According to PET-OMAD-S (machine-learned potential), SnSi2 (I-4m2) (-0.75% biaxial strain in the (001) plane) has an energy relative to the unstrained cell of 0.871 meV/atom and a mean in-plane stress, positive in tension of -0.768 GPa. At the PBE level, ZrHfO$_{4}$ (P$\bar{4}$m2, #115) (under 12 GPa pressure) (remark: without LO-TO splitting) shows a highest zone-center phonon of 683 cm-1. According to r2SCAN, HfZr$_{2}$Ti$_{3}$N$_{6}$ (C2/m, #12) (-1.5% (001) biaxial strain, out-of-plane dimension fixed) has a density of states within about 0.4 eV of the Fermi level of 0.404 states/eV per atom, an energy relative to the unstrained cell of 11.17 meV/atom and a mean in-plane stress, positive in tension of -10.99 GPa. Experiment gives unstrained Sn4SSe3 (alloy, Pnma) a band gap of 0.94 eV (300 K). According to optB88-vdW, Sn$_{4}$SSe$_{3}$ (Pmm2, #25) (at the lattice parameters of Zn$_{4}$SSe$_{3}$) has a calculated band gap of 0.00 eV.